[DFT-LDA] hexagonal GaTe in P63/mmc, +2.4% uniaxial strain along [1-100], other dimensions held (remark: doubtful: the gap is so narrow that the bands may be crossed or inverted): calculated direct gap E_g,dir = 0.303 eV; vs experiment: GaTe (P63/mmc): smallest direct gap = 1.45 eV (film, optical transmission)
[r2SCAN+D3(BJ)] tetragonal HfAgLi2NaS4 in #111: volume per atom = 23.8 Å³ per atom